Calculated properties

Calculations on Zn7Al in Fm-3m with HSE06 yield a theoretical band-gap energy of 0.00 eV.

Calculations on ZrSiO4 in I41/amd (+4.5% biaxial strain in the (110) plane, other dimensions held) with vdW-DF-C09 yield a theoretical band-gap energy of 4.12 eV. Experimentally, unstrained ZrSiO4 (I41/amd) has a band gap of 7.1 eV (estimate from synchrotron-excited luminescence spectra).

Calculations on Pb4P2IBr in P2/m with LAK (remark: doubtful: the gap is so narrow that the bands may be crossed or inverted) yield a theoretical band-gap energy of 0.13 eV.

Calculations on Co6Zn3Si2Ge in Cmmm with HISS yield a theoretical band-gap energy of 0.00 eV.

With MS2, we obtain for Ba2CaSeO6 in Fm-3m a theoretical band-gap energy of 2.85 eV.

Calculations on ZnAlSbS in R3m with HSE06 yield a theoretical band-gap energy of 0.64 eV.

With GW (G₀W₀@r2SCAN), we obtain for KLaTl2I6 in R3 a theoretical band-gap energy of 4.99 eV.

With rMGGAC, we obtain for Si6GeC5 in P31m (+4.5% shear strain between [1-100] and [0001]) (remark: doubtful: the run may have ended in a false, metastable or unconverged electronic or spin state) a theoretical band-gap energy of 2.00 eV.

With LDA, we obtain for MgIn2Se4 in I-42m a theoretical band-gap energy of 0.88 eV.

With HSE06, we obtain for Cd2HgZn2Te5 in R3m a theoretical band-gap energy of 1.10 eV.

With rSCAN, we obtain for TiOs2Pb in Fm-3m a theoretical band-gap energy of 0.00 eV.

Calculations on BeCdZn2Se4 in R3m (on the lattice of BeCdZn2S4) with DSH+SOC yield a theoretical band-gap energy of 2.83 eV.

Calculations on CaCuTeF in P4/nmm with r²SCAN yield a theoretical band-gap energy of 2.22 eV.

With HSE06, we obtain for Pt4Al3GaGe4 in P-43m a theoretical band-gap energy of 0.00 eV.

Calculations on NiAs-type BaO in P63/mmc with DD-PBE0 yield a theoretical band-gap energy of 4.27 eV. In the lab, BaO (NaCl structure, Fm-3m) shows a band gap of 3.98 eV (2 K, direct, at X).

With PBEsol, we obtain for NaBaP in P-62m a theoretical band-gap energy of 0.80 eV.

Calculations on BeCd4Se5 in I-4 (on the lattice of BeHg4Se5) with HSE06 yield a theoretical band-gap energy of 1.88 eV.

With HSE06+D3, we obtain for PdO2 in P-3m1 a theoretical band-gap energy of 2.62 eV.

With r2SCAN+SOC, we obtain for Au2Ge2BiSb in Pm (+1% uniaxial strain along [001], other dimensions held) a theoretical band-gap energy of 0.00 eV.

Calculations on Hf2VS3Se3 in R3 with HSE06 yield a theoretical band-gap energy of 0.00 eV.

Calculations on Ca2MoO5 in C2 (at 9 GPa) with HSEsol yield a theoretical band-gap energy of 4.40 eV.

With HSEsol, we obtain for Zr2GaC in R-3m a theoretical band-gap energy of 0.00 eV.

With LMBJ, we obtain for ordered Cs0.5K0.5H in R3m a theoretical band-gap energy of 4.83 eV.

With r²SCAN, we obtain for Mn2GaSi in Immm a theoretical band-gap energy of 0.00 eV.